Calculated properties

With r²SCAN+D4, we obtain for HgCd₅Se₂Te₄ (P3m1) an E_form of -0.53 eV/atom.
As measured, CuAlSe2 (I-42d) has a volume of 21.54 Å³/atom (diffraction). Calculations on copper aluminium diselenide (CuAlSe₂) (P4₂/m) with optPBE-vdW yield an atomic volume of 27.0 A^3/atom.
With HSEsol, we obtain for PtNi₅ (P6̄m2) ((0001) plane strained biaxially by -1.5%) (remark: doubtful) an atomic volume of 11.8 A^3/atom.
Calculations on LaMoN₂ (P4/mmm) with r²SCAN yield an a-axis length of 4.042 Å, a unit cell dimension c of 3.521 Å, a density ρ of 7.590 g/cc and an average nearest-neighbor distance of 2.186 Å.
Calculations on Rb₂SeF₄Br₂ (I4/mmm) with SevenNet-l3i5 (machine-learned potential) yield an elastic constant C44 of 2.38 GPa, a Poisson's ratio (Voigt–Reuss–Hill average) of 0.398, an aggregate compressional wave velocity VP of 2.343 km/s, a polycrystalline shear wave velocity of 0.965 km/s and a Debye temperature from elastic constants of 108.2 K.
Calculations on PbZn₃TeSSe₂ (Cm) with GGA-PBEsol (remark: doubtful: the cell and its end members may not have kept one structure) yield a mixing enthalpy with respect to Cmm2 PbZn₃S₂Se₂ and Cmm2 PbZn₃Te₂Se₂ of -10.49 meV atom⁻¹.
With GGA-PBEsol, we obtain for EuY2O4I (P4/mmm) a net magnetization of 0.75 Bohr magnetons per atom.
With HSE, we obtain for Sr₂Ru₄Si₂AsP (Amm2) (uniaxial strain ε = -3% along [010]) a theoretical band-gap energy of 0.00 eV.
Calculations on Pb₃Sn₂S₃Se₂ (R3m) with GGA-PBEsol yield an atomic volume of 25.9 A^3/atom.
Calculations on Mg₂Ir₃Sb (P3̄m1) with optPBE-vdW yield an atomic volume of 16.0 A^3/atom.
With HSE, we obtain for lead diselenide (PbSe₂) (I4/mcm) a theoretical band-gap energy of 0.27 eV.
With HSE, we obtain for HfTi₂Cu₃ (P3̄m1) (lattice parameters set to HfTi₂Zn₃ values) a net magnetization of 0.54 Bohr magnetons per atom.